compound & space group & case & theory & remark & εs & measured \\
\hline
cubic double perovskite BYNO & - & -0.75% uniaxial strain along [111] & PBE & - & 77.8 & unstrained Ba2YNbO6 (Fm-3m): static permittivity = 29 (ceramic, 300 K, at 4.9 GHz) \\
MgZnSe2 & P3m1 & +0.8% biaxial strain in the (0001) plane & PBE & - & 9.2 & - \\
ordered Cd0.5Zn0.5Te & P-4m2 & +0.8% uniaxial strain along [001] & PBE & doubtful & 13.1 & - \\
InNbO4 & P2/c & - & PBEsol & - & 20.4 & - \\
w-BN & P63mc & +1.5% uniaxial strain along [0001], other dimensions held & PBE+D3(BJ) & - & 6.9 & unstrained BN (hexagonal, P63/mmc): static permittivity = 4.15 (ceramic, 298 K, hot-pressed, 100 Hz to 100 MHz) \\
ordered Sc0.5Ga0.5N & P3m1 & on the lattice of ScAlN2 & PBEsol & - & 12.4 & - \\
Ga1 N2 Y1 & P3m1 & - & PBEsol & doubtful & 14.3 & - \\
Li2 O2 Pd1 & Immm & +3% biaxial strain in the (100) plane, other dimensions held & PBE & - & 12.9 & - \\
ordered Ga0.5Al0.5P & Pmc21 & +2.4% uniaxial strain along [001], other dimensions held & PBEsol & - & 11.8 & - \\
ordered BaZr0.5Ti0.5O3 & Fm-3m & - & PBE & - & 270.8 & - \\
ordered In0.5Ga0.5S & P-3m1 & -0.75% biaxial strain in the (0001) plane & PBE+D3(BJ) & doubtful & 9.4 & - \\
Al3 As2 Sb1 & I-4m2 & +2% biaxial strain in the (001) plane & PBE & doubtful & 12.9 & - \\
C1 Si9 & I-4 & - & PBE & doubtful & 14.3 & - \\
ordered Mg0.5Cd0.5Se0.25Te0.75 & Fmm2 & - & PBEsol & - & 9.5 & - \\
HfSiO4 (hafnium silicate) & F-43m & - & PBE & - & 3.9 & HfSiO4 (I41/amd): static permittivity = 9.71 (powder, LCR meter at 1 MHz) \\
C5 Ge1 & P3m1 & +2.4% biaxial strain in the (0001) plane & PBEsol & - & 8.4 & - \\
alpha-boron & R-3m & +1.5% uniaxial strain along [1-100] & PBEsol & - & 9.7 & unstrained B (β-rhombohedral, R-3m): static permittivity = 11.55 (DC) \\
YAlO3 (yttrium orthoaluminate) & Imma & - & PBEsol & - & 23.3 & YAlO3 (Pnma): static permittivity = 15.7 (at microwave frequency) \\
ordered Cd0.25Zn0.75S0.25Se0.75 & R3m & - & PBEsol & doubtful & 10.4 & - \\
ordered CsI0.5Br0.5 & Fm-3m & - & PBEsol & - & 8.7 & - \\
Al2 Ga1 N3 & Cmc21 & -0.8% biaxial strain in the (001) plane & PBEsol & - & 9.1 & - \\
ordered Ga0.5Al0.5N & Pmc21 & -3% uniaxial strain along [010] & r²SCAN & - & 8.8 & - \\
gamma-lithium metaborate & - & -1.5% uniaxial strain along [001], other dimensions held & PBEsol & doubtful: the pseudopotential, basis or grid may have caused an error & 7.7 & - \\
ordered W0.5Mo0.5S1.5Se0.5 & P3m1 & -4.5% uniaxial strain along [0001] & PBE+D3(BJ) & doubtful & 14.1 & - \\
MgSiN2 (magnesium silicon nitride) & P3m1 & +1.5% biaxial strain in the (0001) plane & RPBE & doubtful & 10.4 & unstrained MgSiN2 (Pna21): static permittivity = 9.5 (powder) \\
ordered Ga0.25Al0.75N & Pm & - & PBEsol & - & 9.0 & - \\
zinc-blende silver bromide & - & +1.5% biaxial strain in the (001) plane & PBE & doubtful & 7.7 & unstrained AgBr (Fm-3m): static permittivity = 12.44 (290 K) \\
rutile germanium dioxide & P42/mnm & at 3 GPa & PBEsol & - & 13.4 & GeO2 (P42/mnm) at ambient pressure: static permittivity = 14.5 (single crystal, in the basal plane, infrared reflectance) \\
ordered In0.75Al0.25P & P-43m & +2.4% biaxial strain in the (001) plane, other dimensions held & r²SCAN & - & 12.4 & - \\
CdCl2 (cadmium chloride) & R-3m & +2% biaxial strain in the (0001) plane & PBE+D3(BJ) & - & 7.3 & - \\
ordered CaZr0.5Ti0.5O3 & P4mm & - & PBE & - & 21.2 & - \\
2H-gallium phosphide & - & - & PBE & doubtful & 12.5 & GaP (zincblende, F-43m): static permittivity = 11.1 (300 K) \\